DFT results

## TiHf5N6 (space group P-6m2, No. 187)
PBEsol results
density of states within about 0.4 eV of the Fermi level: 0.250 states/eV per atom

## ordered Cd0.25Zn0.75S0.5Se0.5 (space group P-4m2, No. 115), neutral zinc vacancy defect (next to 4 Se), 32-atom host supercell, chemical potentials taken from the elemental phases
AM05 results
remark: doubtful: it includes the strain energy of another functional's geometry
formation energy: 3.38 eV

## PtNi2CuAl4 (space group Pmmm), neutral Cu-on-Ni antisite (site 2 of 2), 32-atom cell, from the pure elements
PBEsol results
formation energy: 0.92 eV

## Al2Ru (space group Fddd, No. 70), substitutional hafnium on the aluminum site, on 1 of 16 sublattice sites
HSE06 results
theoretical widest gap near the Fermi level: 0.541 eV
theoretical gap between filled and empty levels: 0.000 eV
experimental value: undoped Al2Ru (Fddd): band gap = 0.3 eV (polycrystal, 95% dense, Arrhenius fit of resistivity above 500 K)

## SnIr (space group P-3m1, No. 164), substitutional silicon on the tin site, on 1 of 18 sublattice sites
r2SCAN results
density of states within about 0.4 eV of the Fermi level: 0.367 states/eV per atom

## ZnCaSrPAs (space group Cmc21, No. 36), neutral phosphorus vacancy defect, calculated in a cell of 30 atoms
HSE06 results
theoretical widest gap near the Fermi level: 0.957 eV
theoretical gap between filled and empty levels: 0.000 eV

## CrTi5N6 (space group C2/m, No. 12), substitutional hafnium on the titanium site (site 3 of 3), on 1 of 15 sublattice sites
r2SCAN results
remark: not the ground state
density of states within about 0.4 eV of the Fermi level: 0.376 states/eV per atom
spin polarisation near the Fermi level: 0.76 %
net spin moment of the cell: 7.734 μB
largest spin moment on one atom: 2.483 μB

## ZnLa2Ca (space group P4mm, No. 99)
rev-vdW-DF2 results
density of states within about 0.2 eV of the Fermi level: 1.151 states/eV per atom
mean Fermi velocity: 2.836 10⁵ m/s

## HgPbSSe (space group P2/m)
PBEsol results
mean distance from Hg to its 6 nearest neighbours: 3.760 Å

## ferroelectric NbLiO3 (space group R3c, No. 161), substitutional iridium on the niobium site, on 1 of 8 sublattice sites
SOGGA results
net spin moment of the cell: 1.999 μB
largest spin moment on one atom: 1.044 μB

## Ga7Au2Ca3 (space group C2/m, No. 12), substitutional scandium on the calcium site (16-fold site), on 1 of 9 sublattice sites
HSE06 results
substitution energy: -0.14 eV

## FeO (space group Fm-3m, No. 225)
mBEEF results
theoretical band gap: 0.00 eV

## ordered Fe3Al1.5In0.5Si3 (space group P1, No. 1)
MS2 results
remark: doubtful: it includes the strain energy of another functional's geometry
formation energy: -0.27 eV per atom

## PbGe3O8 (space group P2, No. 3)
r2SCAN results
volume: 10.2 Å³ per atom

## La2Ir2O7 (space group Fd-3m), P substituting for O (next to 4 La), 1 in 28
PBEsol results
density of states within about 0.4 eV of the Fermi level: 0.385 states/eV per atom

## CoPt, (10-10) film, about 9 Å thick, with Pd for the outermost Pt
HSE06 results
net magnetic moment: 1.22 μB per atom